First-principles data

rhombohedral LaAlO₃ (space group R-3c), B incorporated on the Al sublattice (B(Al)), 1 out of 8 | hybrid DFT (HSE06) | calculated largest energy gap near the Fermi level 5.034 eV | calculated HOMO-LUMO gap 5.034 eV [experiment: undoped LaAlO3 (R-3c): band gap = 5.6 eV (single crystal, optical measurement)]
L12 PdCu₃ (space group Pm-3m), As incorporated on the Cu sublattice (As(Cu)), 8.33% As-doped | DFT (PBEsol) | N(E) within ~0.4 eV of E_F 0.278 states/eV per atom
RbBrF₆ (space group R-3m) | DFT (r2SCAN) (remark: doubtful) | effective mass of electrons 2.73 m₀
Pt₉Zn₂Sn (space group P4/mmm), neutral C at an interstitial site (Cᵢ), 24-atom host supercell, chemical potentials taken from the elemental phases | DFT (PBEsol) | energy of formation 2.40 eV
D022 VPt₃, Zr incorporated on the Pt sublattice (Zr(Pt)) (site 2 of 2), 1 out of 27 | DFT (r2SCAN) | length of lattice vector a 3.880 Å | c lattice constant 7.936 Å | mean distance between the dopant and its 12 nearest neighbours 2.805 Å | ΔV/V (per-atom volumes) 1.393 %
Sr₄MnRe₃Si₄ (space group I-42m) | DFT (r2SCAN) (remark: not the ground state) | ρ_calc 6.011 g/cc | avg. NN distance r_NN 2.692 Å | length of lattice vector a 5.681 Å | c lattice constant 18.43 Å | average distance from Mn to its 4 nearest neighbors 2.504 Å | average distance from Re to its 4 nearest neighbors 2.461 Å
Ca₄MnCu₅Ni₂As₈ (space group I-42m) | DFT (r2SCAN) | total magnetic moment per atom 0.13 μB per atom
(100)-oriented Fe₄Pt₄Ni surface (space group I4/mmm), 8.1 Å thick | DFT (r2SCAN) | surface energy σ 2.29 J/m^2
InSnTe (space group R-3m), 2D slab, 1-layer | r2SCAN+D3(BJ) | avg. NN distance r_NN 2.814 Å | out-of-plane distance between the outermost atoms 9.221 Å | length of lattice vector a 4.451 Å
(001)-oriented Y₂SnTe₄ surface (space group C2/m), 20.3 Å thick | r2SCAN+D3(BJ)-ATM | E_vac − E_VBM 5.18 eV
SrInBi₂ (space group P4/mmm), neutral In-site vacancy (V(In)), 32-atom host supercell, chemical potentials taken from the elemental phases | r2SCAN+SOC (remark: doubtful: it includes the strain energy of another functional's geometry) | energy of formation 0.25 eV
Sr₂MgIn₂ (space group P4/mbm) | DFT (PBEsol) (remark: without LO-TO splitting) | top zone-centre optical mode 171 cm⁻¹
Ga2Al2PSb3 (space group Cm), (010) surface, 10.5 Å film | hybrid DFT (HSE06) | surface energy σ 0.58 J/m^2
H2P2ZrO6 (space group P-3), sheet, 2 layers | DFT (LDA) | calculated lowest direct band-gap energy E_dir 4.558 eV
(100)-oriented AgCu₄Al₂ surface (space group I4/mmm), 4.5 Å thick | DFT (r2SCAN) | workfunction 4.19 eV
Mg8PdAu2 (space group Immm) | HSEsol | calculated E_g 0.00 eV
Cs2TcBr4I2 (space group I4/mmm), (100) surface, 3.9 Å film | HISS | workfunction 6.14 eV
(010)-oriented ordered InGa₀.₅Al₀.₅Se₃ surface (space group C2/c), 8.2 Å thick | HSEsol | calculated E_g 1.29 eV
LaZrNi8B2 (space group P6/mmm), neutral B vacancy, 36-atom cell, from the pure elements | hybrid DFT (HSE06) (remark: doubtful: it includes the strain energy of another functional's geometry) | energy of formation 1.12 eV
Ba₆Se₄S (space group C2/m) | PET-OMAD-S (machine-learned potential) | cell volume per atom 37.2 Å³ per atom
(100)-oriented Sr₂IrNiO₆ surface (space group I4/m), 8.2 Å thick | DFT (r2SCAN) | N(E) within ~0.2 eV of E_F 0.246 states/eV per atom | spin polarization around the Fermi energy -4.17 % | largest single-site spin moment (m_max) 1.613 μ_B
K₂ScTlI₆ (space group R3), Te incorporated on the I sublattice (Te(I)) (site 2 of 2), 1 out of 24 | DFT (LDA) | total spin moment m_s of the cell 1 μ_B | largest single-site spin moment (m_max) 0.794 μ_B
V3Cr3W2 (space group C2) | TM (remark: doubtful: it includes the strain energy of another functional's geometry) | formation energy from the elements -0.03 eV/atom
ordered Sn₀.₀₆₂₅Ge₀.₀₆₂₅Si₀.₈₇₅ (space group I-4m2), neutral Si-site vacancy (V(Si)) (next to 4 Si), 32-atom host supercell, chemical potentials taken from the elemental phases | DFT (PBEsol) | energy of formation 3.19 eV